DFT results

Co2Nb3Ge4 (space group C2/m) | DFT-HSE06 (remark: doubtful) | V/N 15 A^3/atom
cubic CdSe (space group F-43m), +0.75% [111] uniaxial strain | DFT-r2SCAN | V/N 29 A^3/atom [measured: unstrained CdSe (P63mc): volume 28.05 Å³/atom (diffraction)]
NdCu2BiO2Se2 (space group P4mm) | DFT-PBEsol | V/N 17 A^3/atom
K3Na2AuO2Te (space group P-4m2) | DFT (LDA) | V/N 25 A^3/atom
C16H6S6 (space group C2/c), P = 2 GPa | r2SCAN+D4 | V/N 11 A^3/atom [measured: C16H6S6 (C2/c) at ambient pressure: volume 12.73 Å³/atom (160 K, diffraction)]
Mg2SnSiN4 (space group I-4), under biaxial strain of -1.5% in the (001) plane | PBEsol+D3 | V/N 12 A^3/atom
Fe2PtPd2Ni2 (space group C2/m) | MACE-MPA-0 (machine-learned potential) | V/N 13 A^3/atom
Li2MgCdSb2 (space group P-4m2) | DFT-HSE06 | V/N 25 A^3/atom
PtMnPb2O6 (space group R-3) | PET-OMat-S (machine-learned potential) | V/N 13 A^3/atom
CsMg4SbAs2 (space group P4/mmm), under biaxial strain of +2% in the (100) plane | DFT (LDA) | V/N 28 A^3/atom
Cl (space group Pbca), P = 4 GPa | r2SCAN+rVV10 | V/N 22 A^3/atom [measured: Cl (Cmce) at ambient pressure: volume 28.86 Å³/atom (113 K, diffraction)]
Mg5BeSSe5 (space group R3) | DFT-HSE06 | V/N 24 A^3/atom
Pd2CuSn (space group Fm-3m) | DFT-PBEsol | V/N 15 A^3/atom
NpPt2Ge2 (space group I4/mmm) | DFT-HSE06 (remark: not the ground state; doubtful: it relaxed to a cell whose proportions differ from the given one's by over 8%) | V/N 19 A^3/atom
MnFe4Pt2Ni (space group P2/m), Pmmm order | DFT-PBEsol (remark: doubtful: it relaxed to a cell whose proportions differ from the given one's by over 8%) | V/N 12 A^3/atom
BaCrO4 (space group I41/a), P = 2.5 GPa | DFT-r2SCAN | V/N 15 A^3/atom [measured: BaCrO4 (Pnma) at ambient pressure: volume 15.38 Å³/atom (diffraction)]